Task: estimate the SevenNet-0 (machine-learned potential) result for LiAlZr2O6 in P4/mmm.
Answer: lowest optical phonon frequency at Γ (imaginary shown as negative) -336.5 cm-1

Task: estimate the PET-OMat-S+D3(BJ) (machine-learned potential) result for ordered Cd0.5Hg0.5Se0.5Te0.5 in Pmm2.
Answer: lowest optical phonon frequency at Γ (imaginary shown as negative) 15.70 cm-1

Q: What does GGA-PBE give for In2NP in P3m1 (under an applied pressure of 1 GPa)?
A: The cell volume per atom is 20.6 Å³ per atom.

Q: What does GGA-PBEsol give for KMgP in P4/nmm ((110)-plane biaxial strain: -4.5%)?
A: The total (electronic + ionic) dielectric constant is 10.6.

Experimentally, SnSb (Fm-3m) has a volume of 28.79 Å³/atom (diffraction).
Q: What does LDA give for SnSb in P6/mmm?
A: The cell volume per atom is 26.9 Å³ per atom.

Task: estimate the PBE+rVV10L result for rock-salt hafnium mononitride (remark: without LO-TO splitting).
Answer: highest phonon wavenumber at q = 0 (without LO–TO splitting) 496 cm-1

Task: estimate the GGA-PBEsol result for AlNPSb in P3m1.
Answer: ΔEf -0.05 eV atom⁻¹

Task: estimate the PET-OMat-S+D3(BJ) (machine-learned potential) result for AsIn3P2 in Pmm2 ((001)-plane biaxial strain: +2%).
Answer: cell volume per atom 27.0 Å³ per atom

Q: What does GGA-PBEsol give for an isolated sheet of ordered Hf0.75Ti0.25S2 (+2% equibiaxial in-plane strain)?
A: The lowest optical phonon frequency at Γ (imaginary shown as negative) is -69.74 cm-1.

Q: What does BLYP give for ScBi2AlO6 in R3?
A: The electron effective mass m* is 0.58 mₑ.

Q: What does LDA give for Li2MnCoAs2 in P-4m2 (remark: doubtful)?
A: The magnetization M is 0.20 μ_B/atom.

Task: estimate the GGA-PBEsol result for an isolated sheet of MoS2 (molybdenum disulphide) (in-plane uniaxial ε = +1.6%, ⊥ shortest lattice translation, other dimensions kept constant).
Answer: lowest optical phonon frequency at Γ (imaginary shown as negative) 282.5 cm-1